LDA run on CuPdBa (No. 187) finished: energy of formation = -0.26 eV/atom
r2SCAN run on Ti7Si4N13 (R-3m) finished: density = 4.34 g/cm³, energy above competing phases = 66 meV/atom, cohesive energy = 6.33 eV/atom, states at Fermi level = 0.24 per eV per atom
DD-r²SCANH with spin-orbit coupling run on MgGa2GeN4 (Cmc21) finished: computed band gap = 3.93 eV
r²SCAN+rVV10 run on WNa3Sb3Te2O18 (No. 150) finished: computed band gap = 3.10 eV
Boltzmann equation in PET-MAD, on a structure that the potential relaxed and DFT didn't run on indium(II) sulfide (No. 87), temperature: 300 finished: mean lattice thermal conductivity at 300 K by the Boltzmann equation in a learned potential = 5.39 W/(m K), lattice thermal conductivity in its best direction at 300 K by the Boltzmann equation in a learned potential = 10.59 W/(m K), lattice thermal conductivity in its worst direction at 300 K by the Boltzmann equation in a learned potential = 2.79 W/(m K), ratio of the best direction's lattice thermal conductivity to the worst's at 300 K by the Boltzmann equation in a learned potential = 3.80, mean lattice thermal conductivity with one isotope of each element at 300 K by the Boltzmann equation in a learned potential = 5.40 W/(m K), mean width of the phonons, as a share of their frequency, at 300 K by the Boltzmann equation in a learned potential = 1.17 %
r²SCAN+U run on GaMnBiO5 (No. 55) finished: largest atomic moment = 2.60 μB, magnetisation = 0.00 T, lead of parallel spins over the best other order = -5 meV per magnetic atom
r2SCAN run on BeMgSiO4 (No. 63), (010) slab finished: surface energy = 0.84 J/m2
HSE06 run on zirconium orthosilicate (No. 63) finished: computed band gap = 4.53 eV; vs observed: ZrSiO4 (I41/amd): band gap = 7.1 eV (estimate from synchrotron-excited luminescence spectra)
HSE06, with r²SCAN's spin-orbit correction run on cuprous selenide (No. 29), wavelength: 980, thickness: 1500, diameter: 20, bias: 2, gap: HSE06, bands: hse06, electron mobility: 400 (remark: with an input set by hand) finished: computed band gap in the photodiode = 0.85 eV
r²SCAN+U, from the elastic constants run on CrB4O6N (No. 216) finished: longitudinal sound speed of a polycrystal = 12.00 km/s, shear sound speed of a polycrystal = 7.15 km/s, Debye temperature from the elastic constants = 1185 K
r²SCAN+U+rVV10 run on VTaO5 (No. 62) finished: static permittivity = 26.8
r2SCAN run on Zr3Sc4Mg2N9 (No. 71) finished: net moment = 0.00 μB/atom
r²SCAN+rVV10 run on Ca4LiNaSb2O2 (No. 25) finished: density = 3.56 g/cm³, energy above competing phases = 93 meV/atom, cohesive energy = 4.14 eV/atom
r²SCAN+D4 run on Y5N3F4 (No. 12) (remark: the magnetic order is undecided) finished: largest atomic moment = 0.22 μB, magnetisation = 0.00 T, size of the spin polarisation at Fermi level = 0.00 %, lead of parallel spins over the best other order = -2 meV per magnetic atom
r2SCAN run on AlCu7 (No. 225) finished: shear modulus = 56 GPa, Young's modulus = 150 GPa
r2SCAN run on Ho2BeAl2B7 (Amm2) finished: volume = 10.4 Å³/atom
HISS run on SiSeS (No. 33) finished: computed band gap by HISS = 3.89 eV, computed excess of the least direct gap over the band gap by HISS = 0.18 eV
HSE06 run on SnCuMgLi (No. 216) finished: computed band gap = 0.00 eV
HSE06 run on Fe2CrW2N5 (R3m) finished: computed band gap = 0.65 eV
r2SCAN run on tungsten semicarbide (No. 60) finished: bulk modulus = 353 GPa
r²SCAN+U run on V5Ta3O15 (No. 2) finished: bulk modulus = 201 GPa
Boltzmann equation in the hybrid HSE06 run on RhAlZnO4 (No. 74), temperature: 300 finished: mean lattice thermal conductivity at 300 K by the Boltzmann equation in HSE06 = 44.04 W/(m K), lattice thermal conductivity in HSE06 at 300 K in the worst direction = 39.5 W/(m K), ratio of the best direction's lattice thermal conductivity to the worst's at 300 K by the Boltzmann equation in HSE06 = 1.25, mean width of the phonons, as a share of their frequency, at 300 K by the Boltzmann equation in HSE06 = 0.71 %, share of the lattice thermal conductivity that is tunnelling between modes at 300 K by the Boltzmann equation in HSE06 = 0.77 %
Boltzmann equation in the hybrid HSE06 run on MgTeO4 (No. 65), temperature: 300 finished: mean lattice thermal conductivity in HSE06 at 300 K = 28.1 W/(m K), lattice thermal conductivity in its worst direction at 300 K by the Boltzmann equation in HSE06 = 10.35 W/(m K), ratio of the best direction's lattice thermal conductivity to the worst's at 300 K by the Boltzmann equation in HSE06 = 4.37, mean width of the phonons, as a share of their frequency, at 300 K by the Boltzmann equation in HSE06 = 1.20 %, share of the lattice thermal conductivity that is tunnelling between modes at 300 K by the Boltzmann equation in HSE06 = 0.90 %
r2SCAN run on K2Ge2S5·H2O (No. 1) finished: shear modulus = 6 GPa, Young's modulus = 14 GPa
HSE06 run on Pt3Ca2O8 (No. 166) finished: volume = 13.1 Å³/atom; vs observed: volume = 13.13 Å³/atom (diffraction)
r2SCAN run on PaLaO4 (No. 141) finished: density = 8.56 g/cm³, energy above competing phases = 36 meV/atom, cohesive energy = 7.56 eV/atom
r2SCAN run on GaCoFe2 (No. 216) finished: density = 8.51 g/cm³, energy above competing phases = 70 meV/atom, cohesive energy = 4.33 eV/atom, states at Fermi level = 0.69 per eV per atom
r2SCAN run on Sc3AlN2 (P63/mmc) finished: width of the hyperbolic range of photon energy = 0.28 eV, chroma C* = 13, lightness L* = 72, redness a* = 5, yellowness b* = 12, least plasma energy over polarisations = 1.36 eV
HSE06 run on Ba2ZnS2F2 (P-4m2) finished: scattering efficiency of the strongest Raman line above 50 cm⁻¹ in HSE06 = 33.1 10⁻⁹ per cm and steradian, scattering efficiency of all the Raman lines above 50 cm⁻¹, longitudinal ones aside, in HSE06 = 171.4 10⁻⁹ per cm and steradian, share of the strongest Raman line in the spectrum's area, in HSE06 = 19 %, highest vibration at Γ, without the longitudinal shift, in HSE06 = 320 cm⁻¹
r2SCAN run on rock salt scandium mononitride finished: net moment = 0.00 μB/atom
r2SCAN run on InRu3Sc4 (No. 123) finished: net moment = 0.00 μB/atom
r2SCAN run on BaIr4Be4 (P42/n) finished: shear modulus = 62 GPa, Young's modulus = 163 GPa